Simulation summary

Crystal, Symmetry, System, Theory, Remark, Result, measured
rhombohedral Ca₃Pt₂ intermetallic, No. 148, (112̄0) surface, DFT-r2SCAN, -, work function φ 2.69 eV, -
orthorhombic Ge₂SeS, No. 26, substitutional nitrogen impurity at the sulfur site (N_S), "the study of a defect (r2SCAN+rVV10, against HSE06's band edges, with one trapped carrier's self-interaction removed)", -, ΔEf of the defect at midgap under optimal growth conditions for its formation 1.84 eV, -
triclinic Ge(CH₅PO₃N₂)₃(HPO₃)(NH₂)₂, No. 1, -, HSE06+D3, -, magnetization M 0.00 μB/atom, -
Ca3Ti2O7, I4/mmm, (001) surface, r2SCAN+rVV10, about 0.6 eV more on a face of like energy; the crystal distorts in a learned potential, ionization potential (semilocal DFT) 4.86 eV; electron affinity (semilocal DFT) 2.55 eV, -
LaAu, Cmcm, (101) surface, DFT-r2SCAN, -, work function φ 2.88 eV, -
(311)-oriented murdochite-type Mg₆MnO₈ surface, -, -, r2SCAN+U+rVV10, may be polar, surface formation energy 2.19 J/m2, -
cubic thallium yttrium oxide (TlY₃O₆), No. 206, -, DFT-HSE06, -, "calculated smallest direct band-gap energy Eg,dir 2.81 eV; density 6.34 g cm⁻³; formation energy with respect to competing phases 22 meV per atom", -
orthorhombic GdTeI, No. 59, -, DFT-r2SCAN, -, shear modulus of elasticity 10 GPa; Young's modulus 25 GPa, -
rhombohedral calcium lanthanum tin oxide (CaLa₂SnO₆), No. 148, -, DFT-HSE06, -, magnetization M 0.00 μB/atom, -
orthorhombic KLaSiO₄, No. 62, -, "r2SCAN+U, at the ground state's structure", -, predicted Ce³⁺ 5d level position below the host CBM 0.08 eV, -
4H-SiC, -, -, DFT-r2SCAN, -, ion-clamped dielectric constant (r²SCAN) 6.62, "electronic permittivity 6.78 (4-layer polytype, along c, fit to measured refractive indices)"
orthorhombic SrAcRh intermetallic, No. 62, -, DFT-r2SCAN, -, formation energy from the elements -0.40 eV/atom, -
(310)-oriented monoclinic TlNbOI₄ surface, No. 5, -, r2SCAN+rVV10, -, surface formation energy 0.26 J/m2, -
Lu2SiO5, C2/c, -, DFT-HSE06, -, ε(0) 8.9, -
monoclinic barium niobium oxide (Ba₂Nb₂O₇), No. 12, -, QSGW with the vertex, -, vertex-corrected QSGW band gap 7.47 eV; vertex-corrected QSGW direct band gap 7.47 eV, -
tetragonal strontium titanium oxide (Sr₂Ti₂O₅), No. 123, -, DFT-r2SCAN, -, formation energy from the elements -3.18 eV/atom, -
trigonal FeAl₁₅Ge₁₆O₄₈, No. 149, -, DFT-HSE06, -, calculated band gap 3.79 eV, -
monoclinic zirconium tin fluoride (ZrSnF₆), No. 13, (010) surface, DFT-r2SCAN, -, surface formation energy 0.10 J/m2, -
SrTi2O5, Cmcm, -, DFT-HSE06, -, "calculated smallest direct band-gap energy Eg,dir 3.94 eV; calculated band-gap energy (incl. SOC) 3.92 eV", -
stannite Cu₂CdSiTe₄, No. 121, -, DFT-r2SCAN, -, E_surf of the energetically most favourable (001) termination 0.316 J/m2, -
rhombohedral NaBa₃SbO₆, No. 167, -, DFT-HSE06, -, calculated band gap 4.69 eV, -
orthorhombic calcium indium sulfide (CaIn₂S₄), No. 74, (101) surface, DFT-r2SCAN, -, surface formation energy 0.48 J/m2, -
rhombohedral titanium niobium carbide (TiNbC₂), No. 166, (011̄8) surface, DFT-r2SCAN, "on (01−18), O next to Ti, H to C and Ti", H₂O dissociation barrier relative to the adsorbed molecule at the r2SCAN level 0.50 eV; energy of the H₂O dissociation transition state with the r2SCAN functional -0.119 eV, -
α-SnS, -, no spin, r2SCAN+rVV10, -, cell volume per atom 24.6 Å³ per atom, SnS (Pnma): volume 24.19 Å³/atom (diffraction)